DFT results

With DFT (r2SCAN), we obtain for chalcopyrite CuGaTe2 (space group I-42d) (+1% uniaxial strain along [100]) (remark: without LO-TO splitting) a highest zone-center phonon frequency of 204 cm-1. Calculations on VLuO4 (space group Cmcm) with hybrid DFT (HSE06) (remark: doubtful: it includes the strain energy of another functional's geometry) yield a formation energy of -3.05 eV/atom. Calculations on MgCu2GeTe4 (space group I-42m) with hybrid DFT (HSE06) yield a volume of 28.6 Å³/atom. Calculations on ThCaBr6 (space group C2/m) with HSE06+D3(BJ) yield a volume of 34.2 Å³/atom. Calculations on RbAuS (space group P-6m2) with SCAN+rVV10 yield a calculated band gap of 0.00 eV. Calculations on Pd2TiO6 (space group P-31m) with DFT (PBEsol) (remark: doubtful) yield a hole mass (harmonic mean over directions) of 1.133 m_e. With DFT (r2SCAN), we obtain for SnCaN2 (space group I-42d) a hole mass (harmonic mean over directions) of 0.791 m_e. Calculations on In3NiCo2 (space group P4/mmm) with DFT (r2SCAN) yield a lattice constant a of 3.126 Å, a lattice constant c of 9.278 Å, a density of 9.545 g/cm³, a mean distance to the nearest neighbour of 2.692 Å and a mean distance from In to its 8 nearest neighbours of 2.697 Å. With DFT (PBEsol), we obtain for full-Heusler TaFe2Al (space group Fm-3m) (at 4 GPa) (remark: without LO-TO splitting) a highest zone-center phonon frequency of 355 cm-1. With DFT (PBEsol), we obtain for antiperovskite SnSc3C a phonon-limited resistivity at 300 K of 23.0 μΩ cm. With DFT (r2SCAN), we obtain for LiRbTeBr6 (space group P312) a formation energy of -1.19 eV/atom. In the lab, Sn0.75Ge0.25S (Pnma) shows a band gap of 1.27 eV (nanostructure, diffuse reflectance). Calculations on ordered Sn0.75Ge0.25S (space group Pm) (on the lattice of Sn3GeSe4) with hybrid DFT (HSE06) yield a calculated band gap of 1.87 eV. With DFT (r2SCAN), we obtain for GaAgHf (space group Amm2) a volume of 17.8 Å³/atom. With hybrid DFT (HSE06), we obtain for Si4C3Ge (space group Pmm2) (at 6 GPa) (remark: doubtful: the cell isn't fully relaxed; without LO-TO splitting) a highest zone-center phonon frequency of 851 cm-1. With SOGGA, we obtain for MoTiCN (space group P4mm) (on the lattice of TiNbCN) a calculated band gap of 0.00 eV. When BN (hexagonal (layered), P63/mmc) is measured, the smallest direct gap is 6.42 eV (film, 300 K, photocurrent excitation spectroscopy). With hybrid DFT (HSE06), we obtain for wurtzite BN (+2.4% uniaxial strain along [11-20], other dimensions held) a calculated smallest direct gap of 9.616 eV. Calculations on ZrTiCSe (space group P-6m2) with DFT (r2SCAN) yield a formation energy of -1.31 eV/atom. Calculations on HfSnS2Se2 (space group Cm) with r²SCAN+D3(BJ) yield a density of states within about 0.4 eV of the Fermi level of 0.145 states/eV per atom and a highest zone-centre vibration of the computed cell of 317.5 cm⁻¹. With DFT (r2SCAN), we obtain for ordered PbS0.75Se0.25 (space group P4/mmm) a volume of 27.4 Å³/atom. With SOGGA, we obtain for CsLiCdTeSe (space group C2221) a mean electronic relative permittivity of 5.796 and a long-wavelength refractive index (mean over directions) of 2.408. Measurements on unstrained BeO (P63mc) find a thermal conductivity of 370 W/(m K) (300 K) and a thermal conductivity of 250 W/(m K) (substrate). Measurements on unstrained BeO (bromellite, P63mc) find a thermal conductivity of 370 W/(m K) (in the basal plane). Calculations on bromellite (BeO) (-2% biaxial strain in the (10-10) plane) with DFT (r2SCAN) yield a lowest optical phonon at the zone centre (negative if imaginary) of 339.4 cm⁻¹, a mean lattice thermal conductivity at 300 K of 411.1 W/(m K), a lattice thermal conductivity across the c axis at 300 K of 406.6 W/(m K), a lattice thermal conductivity along the c axis at 300 K of 420.1 W/(m K) and a mean lattice thermal conductivity at 300 K with a single isotope of each element of 420.5 W/(m K). Calculations on ZrS2 (space group C2/m) with AM05 yield a calculated smallest direct gap of 1.125 eV. Calculations on SnHg2GeAsP3 (space group P1) with DFT (PBEsol) yield a formation energy of 0.01 eV/atom. With DFT (r2SCAN), we obtain for Fe2Ba2OSe2F2 (space group I4/mmm) a lowest optical phonon at the zone centre (negative if imaginary) of 74.72 cm⁻¹. Calculations on PbPdTi6 (space group Pm-3) with PET-OMAD-S (machine-learned potential) yield a longitudinal speed of sound in a polycrystal of 5.053 km/s, a transverse speed of sound in a polycrystal of 2.634 km/s and an elastic Debye temperature of 343.8 K. Calculations on SnCdCu2Se3Te (space group Cm) (-1% biaxial strain in the (010) plane) with BEEF-vdW yield an energy relative to the unstrained cell of 1.443 meV/atom and a mean in-plane stress, positive in tension of -0.802 GPa. With DFT-LDA, we obtain for AlIn2BAs4 (space group Amm2) a formation energy of -0.04 eV/atom. Calculations on ordered Sn0.6Si0.3Ge0.1 (space group R3m) (+0.5% uniaxial strain along [11-20]) with DFT (r2SCAN) yield a calculated band gap of 0.00 eV. In the lab, SiO2 (P42/mnm) shows an optical gap of 8.75 eV (single crystal, 290 K, optical absorption threshold). Calculations on alpha-cristobalite SiO2 (space group P41212) with PBEsol0 yield a calculated smallest direct gap of 8.221 eV. With SG4, we obtain for GaIn2B6 (space group R-3m) a volume of 10.7 Å³/atom. Calculations on In2RbKAs2O (space group Cm) with DFT (PBEsol) (remark: doubtful) yield a mean electronic relative permittivity of 7.795 and a long-wavelength refractive index (mean over directions) of 2.792. Calculations on CaO (space group P63/mmc) (+1.5% biaxial strain in the (0001) plane) with DFT (r2SCAN) yield an energy relative to the unstrained cell of 5.257 meV/atom and a mean in-plane stress, positive in tension of 3.979 GPa.